DFT results

Calculations on Sc9B3In2Sn (space group P-3m1) with r2SCAN meta-GGA yield an energy relative to the composition-weighted average of Sc3BIn and Sc3BSn in their Pm-3m forms of -4.479 meV/atom. With PW91, we obtain for a (110)-oriented surface of rock-salt strontium monotelluride (film 7.0 angstroms in thickness) a theoretical E_g (direct) of 1.018 eV. In the lab, bulk SrTe (Fm-3m) shows a smallest direct gap of 3.6 eV (optical spectroscopy). Calculations on NiPt2CoSi4 (space group Pm) with r2SCAN meta-GGA yield an a of 5.334 angstrom, a lattice constant b of 3.402 angstrom and a cell length c of 5.865 angstrom. With TPSS, we obtain for calcium substituting for sodium (Ca_Na) in sodium lanthanum titanate (space group I-42m) (1/4 substitution) a theoretical maximum gap around the Fermi energy of 2.315 eV and a theoretical ε(lowest unoccupied) − ε(highest occupied) of 0.000 eV. Calculations on the (100) surface of TaWMo (space group Fmm2) (7.9 Å film) with DFT (PBE) yield a mean density of states in a window of roughly ±0.2 eV centred on E_F of 0.974 states/eV per atom. With DFT-LDA, we obtain for cadmium substituting for zinc (Cd_Zn) in NaTl-type ZnLi (space group Fd-3m) (1/16 substitution) a mean density of states in a window of roughly ±0.4 eV centred on E_F of 0.312 states/eV per atom. Calculations on the (100) surface of Ga5AsSb4 (space group Imm2) (4.3 Å film) with WC yield a CBM depth below vacuum of 3.75 eV. Calculations on a neutral antimony-on-copper antisite defect (Sb_Cu) (site 1 of 2) in Cu3SbSe4 (space group I-42m) (supercell of 32 atoms) with r2SCAN meta-GGA yield a mean outward displacement of first-shell atoms from the defect site of 0.353 angstrom and a displacement d_max of the most displaced host atom of 0.382 angstrom. Calculations on a (010)-oriented surface of silicon(IV) oxide (space group Pna21) (film 14.2 angstroms in thickness) with DFT (PBEsol) yield a theoretical E_g (direct) of 3.672 eV. Experimentally, bulk SiO2 (P42/mnm) has an optical gap of 8.75 eV (single crystal, 290 K, optical absorption threshold). With DFT (PBE), we obtain for a (10-10)-oriented surface of CrTiC2 (space group R-3m) (film 5.1 angstroms in thickness) (remark: doubtful) a surface energy per unit area of 2.97 J/m^2. Calculations on the (110) surface of B2 RuAl (space group Pm-3m) (6.3 Å film) with AM05 yield a mean density of states in a window of roughly ±0.2 eV centred on E_F of 0.899 states/eV per atom. With DFT (PBE), we obtain for a (001)-oriented surface of Zn2As3I (space group C2/c) (film 3.9 angstroms in thickness) a mean nearest-neighbour distance of 2.574 angstrom, a film thickness (nucleus to nucleus) of 2.646 angstrom and a minimum distance between any two atoms of 2.500 angstrom. With DFT (PBE), we obtain for a (110)-oriented surface of NiPtFe2 (space group Pmmm) (film 4.3 angstroms in thickness) a mean nearest-neighbour distance of 2.475 angstrom, a film thickness (nucleus to nucleus) of 2.276 angstrom and a minimum distance between any two atoms of 2.441 angstrom. With revTPSS, we obtain for a neutral Cu interstitial in Li6ZnCl8 (space group Fm-3m) (30-atom cell) (remark: doubtful) a net μ_spin per cell of 0.111 μB and a maximum spin magnetic moment on a single atom of 0.044 μB. Calculations on Zr2Si3Ge5 (space group I-4m2) with r2SCAN meta-GGA yield a theoretical band gap E_g of 0.00 eV. Calculations on the (100) surface of AuSn2Sb2 (space group Aea2) (6.6 Å film) with DFT (PBEsol) yield a mean nearest-neighbour distance of 2.736 angstrom, a film thickness (nucleus to nucleus) of 5.357 angstrom and a minimum distance between any two atoms of 2.702 angstrom. With LAK, we obtain for BaS2 (space group Cmmm) (remark: doubtful: it includes the strain energy of another functional's geometry) a formation enthalpy of -1.64 eV/atom. With r2SCAN+D3(BJ), we obtain for NbHfTe4 (space group P2/m) an a of 6.602 angstrom, a lattice constant b of 3.806 angstrom, a cell length c of 6.761 angstrom, a density ρ of 7.643 g cm⁻³, a mean nearest-neighbour distance of 2.824 angstrom and an avg. distance from Nb to its 6 NNs of 2.818 angstrom. With SCAN, we obtain for NiCo3SiGe (space group Pm) (remark: doubtful: it includes the strain energy of another functional's geometry) an energy relative to the composition-weighted average of Co3NiGe2 and Co3NiSi2 in their Pm forms of 11.06 meV/atom. With PW91, we obtain for the (001) surface of Na4IrO4 (space group I4/m) (4.7 Å film) (remark: doubtful: it includes the strain energy of another functional's geometry) a surface energy per unit area of 0.52 J/m^2. With MACE-MPA-0 (machine-learned potential), we obtain for Sn2SiGe3 (space group P3m1) a bulk modulus K of 58 GPa. With DFT (PBE), we obtain for the (10-10) surface of SiC (space group P63/mmc) (9.9 Å film) a work function φ of 5.99 eV. When SiC (hexagonal, P63mc) is measured, the work function is 4.4 eV (300 K). Calculations on a (100)-oriented surface of HfCaO2Te (space group I4mm) (film 7.6 angstroms in thickness) with DFT (PBEsol) yield a CBM depth below vacuum of 1.99 eV. With r2SCAN meta-GGA, we obtain for a (101)-oriented surface of TlCu2Se2 (space group I4/mmm) (film 11.0 angstroms in thickness) a mean density of states in a window of roughly ±0.2 eV centred on E_F of 0.426 states/eV per atom.